1. (100) IrSi surface (#62), outer planes as cut: Si/Ir2/Si/Si at depths of 0.0/1.0/2.0/2.8 Å, axes: 5.6 × 3.3 × 6.3 Å: optB88-vdW//rev-vdW-DF2 (remark: not checked against measurements) work function 5.14 eV; vs measured: IrSi (Pnma): work function 5.08 eV (photoemission in UHV)
2. B-substituted 4H-SiC (P63mc, 6.25% of Si atoms replaced, dopant density 3.0×10²¹ cm⁻³), periodically repeated neutral dopants, h site coordinated by 4 C, r2SCAN lattice constants of the pristine host, site symmetry 3m, no SOC: HSE06 on r2SCAN geometries (remark: not checked against measurements; another form is close in energy, and other methods may prefer it) Fermi level below the valence band edge (undoped host with as many holes in jellium) 0.387 eV
3. F at an interstitial site in amorphous In-Ga-Zn oxide (In:Ga:Zn = 2:2:1 at. ratio), fluoride when the charge is -1, F bridging Ga, Ga and In at 2.15, 2.25 and 2.27 Å respectively, Fermi level at the CB minimum, μ_F taken from ½F2: DD-PBE0 (remark: a learned potential made the glass; not checked against measurements; one site in one model) formation energy (charge -1) -3.25 eV
4. substitutional O at the Ni site 4.2 Å below the Al/Ni-terminated NiAl(110) surface, O shifts off the site during geometry optimization: RPBE on rescaled rev-vdW-DF2 geometries (remark: the same calculation in rev-vdW-DF2 missed its lab check on pure metals) substitution energy (O taken from gaseous H2O minus H2, Ni returned to ferromagnetic solid Ni) 1.70 eV